DFT results

At the r²SCAN level, As1 In4 P1 Sb2 [I-4, no. 82] (under uniaxial strain of +1% in the [001] direction) (remark: without LO-TO splitting) shows an ω_max(Γ) of 299 1/cm.

At the r²SCAN level, NbW4Mo [C2/m] (+3% uniaxial strain along [010], other dimensions held) shows a min. optical phonon freq. at Γ (imag. as negative) of 148.1 1/cm.

At the r²SCAN level, LaZn2Ge2 [C2/m] shows a V/N of 19.9 Å³ per atom.

According to PET-OMat-S (machine-learned potential), C2 Si1 Ti1 [P-4m2, no. 115] has a V/N of 12.0 Å³ per atom.

At the GGA-PBEsol level, In1 O3 Sc1 [R-3, no. 148] shows a V/N of 12.1 Å³ per atom.

At the r2SCAN+rVV10 level, As1 Bi1 Lu2 O8 [C2, no. 5] shows a calculated band gap E_g of 1.94 eV.

According to DD-PBE0, Ag1 Ga1 Mg2 O4 [I-42m, no. 121] has a calculated smallest direct gap of 3.829 eV.

According to r²SCAN, Al1 B2 P3 [P3m1, no. 156] (at 8 gigapascals) (remark: without LO-TO splitting) has an ω_max(Γ) of 796 1/cm.

According to r²SCAN, Al1 Ni2 Ti1 [P4/mmm, no. 123] has a density of states N(E) averaged over approximately E_F ± 0.2 eV of 0.772 states/eV per atom, a mean carrier speed at the Fermi energy of 3.550 10⁵ m/s, a Drude plasma energy ħω_p averaged over directions of 4.966 eV, a Drude plasma frequency for light polarized in the basal plane of 4.819 eV, an intraband plasma frequency ω_p (E ∥ c) of 5.247 eV and a mean ρ_0 × λ over crystal directions of 8.420 10⁻¹⁶ Ω m².

According to optB86b-vdW, Ge2Si3C2 [R3m] has a calculated band gap E_g of 0.00 eV.

According to r2SCAN+D3(BJ), KNaCdSe2 [I-4m2] has a static dielectric constant of 13.3.

According to GGA-PBEsol, Ba3 S8 Sn2 Sr1 [C2, no. 5] (remark: without LO-TO splitting) has an ω_max(Γ) of 345 1/cm.

According to r²SCAN, SrPd2In5 [Immm] has a min. optical phonon freq. at Γ (imag. as negative) of 40.98 1/cm.

According to HSE, Mg1 Rh5 [R32, no. 155] has a stiffness matrix element C33 of 395.5 GPa, a stiffness matrix element C44 of 60.77 GPa, an isotropic Poisson ratio (VRH) of 0.331, a longitudinal wave speed c_L in a polycrystal of 5.648 km s⁻¹, a shear sound speed (polycrystalline) of 2.838 km s⁻¹ and a Debye temperature from elastic constants of 394.9 K.

At the r2SCAN+rVV10 level, PdTe (palladium monotelluride) [R-3m, no. 166] shows a V/N of 22.6 Å³ per atom. In experiments on PdTe (P63/mmc), the volume is 21.17 Å³/atom (diffraction).

At the GGA-PBEsol level, As2 Ca1 Ni2 Y1 [P-3m1, no. 164] shows a min. optical phonon freq. at Γ (imag. as negative) of 83.01 1/cm, a phonon-limited in-plane resistivity ρ_ab at 300 K of 12.24 micro-ohm cm, a c-axis electron-phonon resistivity at 300 K of 319.4 micro-ohm cm, a total EPC strength λ of 0.194 and an electronic mean free path at T = 300 K of 12.23 nm.